1. Al2LiNaO4 in P2/m, no. 10: HSE06 calculated band gap 7.54 eV
2. Pd8LiCs15I16Cl32 in C2, no. 5: HSEsol calculated band gap 1.91 eV
3. 33R-SiC, start: r²SCAN: GW (G0W0@r²SCAN) calculated band gap 3.66 eV; vs expt.: band gap 3.0 eV (33R, 4.2 K)
4. Bi12RhTa2ReO28 in P1: HSE06 calculated band gap 2.00 eV
5. Hf2O(AsO4)2 in Cmce: HSE06 calculated band gap 6.15 eV
6. Al2SrSiC in Cmcm, no. 63: r2SCAN calculated band gap 0.00 eV
7. WSiP3 in R3m, no. 160: HSE06 calculated band gap 0.85 eV
8. CdHgAg4Ge2S8 in P-4, no. 81: DD-RSH-CAM with spin-orbit coupling calculated band gap 2.16 eV
9. L12 AgCu3 in Pm-3m, no. 221: r2SCAN calculated band gap 0.00 eV
10. Gd8RhTa7O32 in C2, no. 5: HSE06 calculated band gap 3.60 eV
11. Pd5LaSb in R-3, no. 148: r2SCAN calculated band gap 0.00 eV
12. KSiAsTe in Pca21, no. 29: HSE06 calculated band gap 2.11 eV
13. K2TeOF4 in Cmcm, no. 63: HSE06 calculated band gap 6.41 eV
14. MgNd2SiO6 in R-3, no. 148: HSE06 (remark: 4f levels left out) calculated band gap 5.84 eV
15. Mo2Ta7RbN10 in Amm2, no. 38: r²SCAN+rVV10 calculated band gap 0.00 eV
16. marcasite-type OsTe2: HSE06 calculated band gap 1.12 eV
17. rock-salt SrTe in Fm-3m: an optimally tuned hybrid with spin-orbit coupling calculated band gap 2.84 eV; vs expt.: smallest direct gap 3.6 eV (optical spectroscopy)
18. Al2SbAs in P-4m2: r²SCAN+rVV10 calculated band gap 1.37 eV
19. WP4O12 in I-4, no. 82: HSE06 calculated band gap 2.09 eV
20. Li3Ga2O6B in Cmc21, no. 36: r²SCAN+rVV10 calculated band gap 3.33 eV
21. beta-Al2Te3: r²SCAN+rVV10 calculated band gap 2.08 eV; vs expt.: Al2Te3 (phase not stated): band gap 2.5 eV
22. Bi2TeO6 in P321, no. 150: r2SCAN calculated band gap 2.60 eV
23. AlZn2LiTe4 in I-42m, no. 121: G0W0 with spin-orbit coupling calculated band gap 2.75 eV
24. ReMo4Nb7O32 in P1, no. 1: HSE06 calculated band gap 1.22 eV